Computed values

crystal; symmetry; case; experiment; theory; remark; result
zircon-type DyVO4; -; using the r²SCAN-relaxed structure; band gap 3.65 eV (powder, diffuse reflectance); PBE0; 4f levels left out; computed band gap 5.25 eV
defect chalcopyrite ZnIn2Te4; -; -; a = 6.122, c = 12.24 Å (defect chalcopyrite, 298 K); DFT (PBE); -; "length of lattice vector a 6.248 angstrom; c-axis length 12.618 angstrom"
hcp Tc; P6_3/mmc; -; longitudinal speed of sound 6220 m/s, or 6.22 km/s (hcp, polycrystal, 298 K), transverse speed of sound 3270 m/s (hcp, polycrystal, 298 K), Debye temperature 411 K (A3); r2SCAN+D4; -; "speed of sound for longitudinal waves 6.61 km/s; speed of sound (shear) 3.42 km/s; Debye temperature 470 K"
BaIn2O4; P2_1/c; -; -; rVV10; -; "length of lattice vector a 10.551 angstrom; lattice parameter b 5.936 angstrom; c-axis length 14.667 angstrom; crystallographic angle β 109.76 degrees"